Computed values

We ran optB88-vdW on 211 MAX phase Nb2AlC and found that its bulk modulus is 175 GPa. Experimentally, it has a bulk modulus of 208 GPa (anvil cell compression).

When powellite (calcium molybdenum oxide) is calculated with BLYP, the bulk modulus is 69 GPa. In experiments on CaMoO4 (I41/a), the bulk modulus is 83 GPa.

When rock-salt europium(II) telluride in Fm-3m is calculated with LDA, the bulk modulus is 44 GPa. Experimentally, EuTe (Fm-3m) has a bulk modulus of 40 GPa (298 K).

When B1 strontium monotelluride is calculated with PBE+D3, the bulk modulus is 36 GPa. In the lab, it shows a bulk modulus of 39.5 GPa (powder).